Simulation summary

MgZn2Te3 (Cc), gap: HSE06, wavelength: 365, thickness: 500
functional: r²SCAN with independent particles and HSE06's gap, where absorption reaches 1 per μm
photon energy at which absorption reaches 1 per μm: 2.52 eV

Mg$_{3}$HfNi$_{8}$ (R3m, no. 160)
functional: r2SCAN
volume: 12.9 Å³ per atom

Zr$_{5}$Pb$_{3}$O (P6$_{3}$/mcm, no. 193)
functional: PBEsol
density: 10.10 g/cm³
energy above competing phases: 27 meV/atom
states at Fermi level: 0.51 per eV per atom

BP (Fm-3m)
functional: r2SCAN
bulk modulus: 160 GPa
experimental value: BP (cubic zinc-blende, F-43m): bulk modulus = 179 GPa (single crystal, 300 K, single-crystal synchrotron XRD in diamond anvil cell)

RbKSiO$_{3}$ (C2/m, no. 12), (001) facet
functional: r2SCAN
surface energy: 0.40 J/m²

Mo$_{5}$Ge$_{3}$ (I4/mcm, no. 140)
functional: r2SCAN
bulk modulus: 231 GPa

t-Na$_{3}$PS$_{4}$
functional: diffusion Monte Carlo on cohesion (with LDA's fixed nodes, against r²SCAN+rVV10)
correction by diffusion Monte Carlo to the cohesive energy: -0.14 eV per atom

Cs$_{3}$CoBr$_{5}$ (Pnma, no. 62)
functional: r²SCAN+U+rVV10
largest atomic moment: 2.59 μB
magnetisation: 0.00 T
lead of parallel spins over the best other order: -1 meV per magnetic atom

Ag$_{2}$AlBO$_{4}$ (I$\bar{4}$, no. 82)
functional: HSE06
theoretical least direct gap: 2.87 eV

Hf$_{3}$Pt$_{3}$Sb$_{4}$ (I$\bar{4}$3d, no. 220), compare: mixture
functional: BEEF-vdW
formation energy in BEEF-vdW: -0.623 eV per atom
spread of the formation energy over BEEF-vdW's ensemble: 0.225 eV per atom
spread of the energy above the mixture of its competing phases: 79 meV per atom
share of the ensemble in which it lies below the mixture of its competing phases: 16 %

Nb5H4 (I4/m)
functional: r2SCAN
bulk modulus: 190 GPa

fluorite-type PbF$_{2}$
functional: AFQMC on cohesion (with the RPA's size correction)
cohesive energy by AFQMC: 4.18 eV per atom
share of the cohesive energy that comes from correlation: 40 %
experimental value: PbF2 (phase not stated): cohesive energy = 3.51 eV per atom (heats of formation)